We ran DFT-r2SCAN on copper chromium disulfide (CuCrS2) (R3m) and found that its calculated VBM–CBM gap is 0.5 eV. Experimentally, CuCrS2 (R3m) has a band gap of 0.83 eV (nanostructure, UV-vis-NIR absorption).
We ran HSE06@PBE on MgCdSSe (P3m1) and found that its calculated VBM–CBM gap is 2.2 eV.
When a 2D sheet of tin monoxide (SnO) (Pmn21) (2 layers thick) is calculated with DFT-HSE06, the calculated VBM–CBM gap is 2.8 eV. Experiment gives SnO (P4/nmm) an optical gap of 4.2 eV (nanostructure, 1 layer, electron energy-loss onset).
We ran PBE0 on Ru2TeSe3 (P21) and found that its calculated VBM–CBM gap is 1.6 eV.
When the (10-10) facet of α-lithium aluminate (t_film = 8.2 Å) is calculated with DFT-PBE, the calculated VBM–CBM gap is 0.0 eV.
We ran PBE+D3(BJ) on the (100) facet of Sb2POCl (P4/nmm) (t_film = 5.8 Å) and found that its calculated VBM–CBM gap is 0.0 eV.
We ran DFT-PBEsol on a (10-10)-oriented slab of zirconium monogermanide (ZrGe) (~10 Å thick) and found that its calculated VBM–CBM gap is 0.0 eV.
When LaPd2Zn (P63/mmc) is calculated with DFT-PBE, the calculated VBM–CBM gap is 0.0 eV.